Computed values

compound  symmetry  method  result
EuSe2  Fddd  the Hubbard-I limit (on PBEsol, with multiplets scaled to measurement)  f-ion oxidation state (Hubbard-I) 2
M-YbTaO4  -  the Hubbard-I limit (on PBEsol, with multiplets scaled to measurement)  f-ion oxidation state (Hubbard-I) 3; Hubbard-I excitation energy for fⁿ → fⁿ⁺¹ + valence-band hole 4.1 eV
YbGa2  P63/mmc  the Hubbard-I limit (on PBEsol, with multiplets scaled to measurement)  f-ion oxidation state (Hubbard-I) 2
CeYSc2O6  Pmn21  the Hubbard-I limit (on PBEsol, with multiplets scaled to measurement)  f-ion oxidation state (Hubbard-I) 3; Hubbard-I excitation energy for fⁿ → fⁿ⁺¹ + valence-band hole 6.9 eV
UNi4P2  P4_2/mnm  the Hubbard-I limit (on PBEsol, with multiplets scaled as the lanthanides' are)  f-ion oxidation state (Hubbard-I) 4; Hubbard-I excitation energy for fⁿ → fⁿ⁺¹ + valence-band hole 0.7 eV
La4NpN5  I4/mmm  the Hubbard-I limit (on PBEsol, with multiplets scaled as the lanthanides' are)  f-ion oxidation state (Hubbard-I) 4; Hubbard-I excitation energy for fⁿ → fⁿ⁺¹ + valence-band hole 0.3 eV
GdLuFe4  R-3m  the Hubbard-I limit (on PBEsol, with multiplets scaled to measurement)  f-ion oxidation state (Hubbard-I) 3; Hubbard-I excitation energy for fⁿ → fⁿ⁺¹ + valence-band hole 5.3 eV
NaEuBO3  C2/m  the Hubbard-I limit (on PBEsol, with multiplets scaled to measurement)  f-ion oxidation state (Hubbard-I) 2
Ce3Ta2N6  I4/mmm  the Hubbard-I limit (on PBEsol, with multiplets scaled to measurement)  f-ion oxidation state (Hubbard-I) 3; Hubbard-I excitation energy for fⁿ → fⁿ⁺¹ + valence-band hole 5.2 eV
UPtAs  P63/mmc  the Hubbard-I limit (on PBEsol, with multiplets scaled as the lanthanides' are)  f-ion oxidation state (Hubbard-I) 4; Hubbard-I excitation energy for fⁿ → fⁿ⁺¹ + valence-band hole 0.0 eV
Tb3Mg11Ru2  P4/mmm  the Hubbard-I limit (on PBEsol, with multiplets scaled to measurement)  f-ion oxidation state (Hubbard-I) 3; Hubbard-I excitation energy for fⁿ → fⁿ⁺¹ + valence-band hole 3.8 eV
rock-salt NpSe  -  the Hubbard-I limit (on PBEsol, with multiplets scaled as the lanthanides' are)  f-ion oxidation state (Hubbard-I) 3; Hubbard-I excitation energy for fⁿ → fⁿ⁺¹ + valence-band hole 2.5 eV
U3ZrN4S2  P-3m1  the Hubbard-I limit (on PBEsol, with multiplets scaled as the lanthanides' are)  f-ion oxidation state (Hubbard-I) 4; Hubbard-I excitation energy for fⁿ → fⁿ⁺¹ + valence-band hole 2.1 eV